| formula | space group | system | functional | ΔE_f [eV atom⁻¹] | measured |
|---|---|---|---|---|---|
| La₂Na₂O₂I₅ | C2/m | - | DFT (r2SCAN) | -2.18 | - |
| AlNi₂ | Cmmm | - | DFT (r2SCAN) | -0.49 | - |
| BeGeN₂ | P-4m2 | - | hybrid DFT (HSE06) | -0.68 | - |
| kesterite copper zinc germanium sulfide | - | - | DFT (r2SCAN) | -0.57 | - |
| lead iron tantalate | Amm2 | - | r2SCAN+U | -2.11 | - |
| CsBH4 | F-43m | - | DFT (r2SCAN) | -0.46 | CsBH4 (Fm-3m): formation enthalpy -264 kJ/mol (298 K) |
| Mo₂Tl₃LiO₈ | P6₃mc | - | DFT (r2SCAN) | -1.84 | - |
| BiSbS₃ | Pnma | - | r2SCAN+D3 | -0.39 | - |
| OsCu₂Na₃O₆ | C2/m | - | DFT (r2SCAN) | -1.28 | - |
| Be₂Y₃LaO₈ | P-1 | - | DFT (r2SCAN) | -3.53 | - |
| Rh3SnB | Pm-3m | - | DFT-PBE | -0.38 | - |
| Cr₂RbOSe₂ | P4/mmm | - | r2SCAN+rVV10 | -1.41 | - |
| tetragonal potassium hexafluoroantimonate | P4₂/mcm | - | DFT-PBE | -2.54 | - |
| MnCa₂O₃ | Fddd | - | r2SCAN+U | -2.83 | - |
| MoTe2 | P31m | - | r2SCAN+D4 | -0.22 | MoTe2 (P21/m): formation enthalpy -84 kJ/mol (powder, 298.15 K, quoted from O'Hare and Hope) |
| WVCsO₆ | Imma | - | DFT (r2SCAN) | -2.43 | - |
| Hf₂K₂O₅ | Fddd | - | DFT-PBE | -2.71 | - |
| NaB3O5 | P21/c | - | r2SCAN+rVV10 | -2.55 | NaB3O5 (monoclinic, P21/c): formation enthalpy -2299.1 kJ/mol, or -2.6476 eV/atom (298 K) |
| OsLi₆O₆ | R-3 | - | DFT (r2SCAN) | -1.87 | - |
| AlNi₂UCe | Cmmm | NM calculation | DFT (r2SCAN) | -0.27 | - |
| AlLaH₆ | R-3m | - | DFT (r2SCAN) | -0.43 | - |
| Zn₇Ag₂Ca₉ | Pmmm | - | DFT (r2SCAN) | -0.20 | - |
| FePd | I41/amd | - | DFT (r2SCAN) | -0.07 | - |
| uranium diantimonide | P4/nmm | - | DFT (r2SCAN) | -0.55 | formation enthalpy -176 kJ/mol (298 K) |